crystal & symmetry & functional & result & experiment \\
\hline
MoO$_{5}$As & P4/n & DFT-HSE06 & highest Mo on-site moment magnitude within atom-centered spheres 0.41 μ_B & - \\
IrPdAcO$_{6}$ & P$\bar{3}$1c & DFT-HSE06 & highest Ir on-site moment magnitude within atom-centered spheres 0.89 μ_B; highest O on-site moment magnitude within atom-centered spheres 0.11 μ_B & - \\
Mo$_{2}$KO$_{2}$Cl$_{6}$ & C2/m & DFT-HSE06 & highest Mo on-site moment magnitude within atom-centered spheres 0.78 μ_B; highest O on-site moment magnitude within atom-centered spheres 0.15 μ_B & - \\
CrO$_{5}$P & P4/n & DFT-HSE06 & highest Cr on-site moment magnitude within atom-centered spheres 0.85 μ_B; highest O on-site moment magnitude within atom-centered spheres 0.20 μ_B & - \\
CoFeP$_{2}$O$_{8}$ & P1 & DFT-HSE06 & highest Fe on-site moment magnitude within atom-centered spheres 4.01 μ_B; highest Co on-site moment magnitude within atom-centered spheres 3.16 μ_B; highest O on-site moment magnitude within atom-centered spheres 0.11 μ_B & - \\
C$_{8}$H$_{10}$CuN$_{6}$S$_{2}$ & P$\bar{1}$ & DFT-HSE06 & highest Cu on-site moment magnitude within atom-centered spheres 0.73 μ_B & - \\
Mn$_{2}$AgK$_{3}$Cl$_{8}$ & P$\bar{3}$m1 & DFT-HSE06 & highest Mn on-site moment magnitude within atom-centered spheres 4.27 μ_B & - \\
Ba2CoO4 & P21/c & DFT-HSE06 & highest Co on-site moment magnitude within atom-centered spheres 3.04 μ_B; highest O on-site moment magnitude within atom-centered spheres 0.41 μ_B & ordered moment = 2.69 μB (monoclinic, single crystal, for Co, 5 K, single-crystal neutron diffraction) \\
PdFeBr$_{4}$ & I$\bar{4}$ & DFT-HSE06 & highest Fe on-site moment magnitude within atom-centered spheres 3.56 μ_B & - \\
Y6CoBr10 & P-1 & DFT-HSE06 & highest Co on-site moment magnitude within atom-centered spheres 1.21 μ_B; highest Y on-site moment magnitude within atom-centered spheres 0.12 μ_B & - \\
Cs2Cu3SnF12 & P21/c & DFT-HSE06 & highest Cu on-site moment magnitude within atom-centered spheres 0.82 μ_B & ordered moment = 0.52 μB (monoclinic low-temperature phase, for Cu, 10 K, neutron powder diffraction) \\
NbSnF$_{6}$ & C2/m & DFT-HSE06 & highest Nb on-site moment magnitude within atom-centered spheres 0.50 μ_B & - \\
MnLi$_{2}$F$_{6}$ & P$\bar{3}$m1 & DFT-HSE06 & highest Mn on-site moment magnitude within atom-centered spheres 2.55 μ_B & - \\
CuMoF6 & P-1 & DFT-HSE06 & highest Mo on-site moment magnitude within atom-centered spheres 1.06 μ_B; highest Cu on-site moment magnitude within atom-centered spheres 0.82 μ_B & - \\
MoCrO$_{4}$ & Cmmm & DFT-HSE06 & highest Cr on-site moment magnitude within atom-centered spheres 2.46 μ_B; highest Mo on-site moment magnitude within atom-centered spheres 0.59 μ_B & - \\
Pb2AcFeO6 & R3 & DFT-HSE06 & highest Fe on-site moment magnitude within atom-centered spheres 4.06 μ_B; highest O on-site moment magnitude within atom-centered spheres 0.11 μ_B & - \\